Within PBE+SOC, rock-salt HfC (space group Fm-3m) is found to have a density of states N(E) averaged over approximately EF ± 0.2 eV of 0.139 states/eV per atom. WZ AlAs (keeping the GaAs lattice) was studied in PET-MAD-S 1.6 (machine-learned potential), where its elastic stiffness c44 equals 31.92 GPa, its νH equals 0.262, its longitudinal wave speed cL in a polycrystal equals 5.782 km s⁻¹, its isotropic aggregate VS equals 3.285 km s⁻¹ and its θD^el equals 383.2 K. In experiments on unstrained AlAs (F-43m), the Poisson's ratio is 0.27 and the longitudinal speed of sound is 5.7 km/s (approximate, derived from GaAs/AlAs superlattice line frequencies with elastic model, along growth axis, Raman folded acoustic phonons). In experiments on unstrained AlAs (sphalerite, F-43m), the Debye temperature is 417 K. hexagonal ZrSiC2 (space group P6_3mc, #186) was studied in DFT (PBE), where its calculated energy band gap equals 0.87 eV. Within PET-OMAD-S (machine-learned potential), tetragonal NbLaO4 (space group P-4m2, #115) (keeping the LuNbO4 lattice) (remark: without LO-TO splitting) is found to have a highest phonon wavenumber at q = 0 (without LO–TO splitting) of 714 cm^-1. Measurements on NbLaO4 (C2/c) find a highest zone-centre phonon of 803 cm⁻¹ (at room temperature, by Raman spectroscopy, on a polycrystal).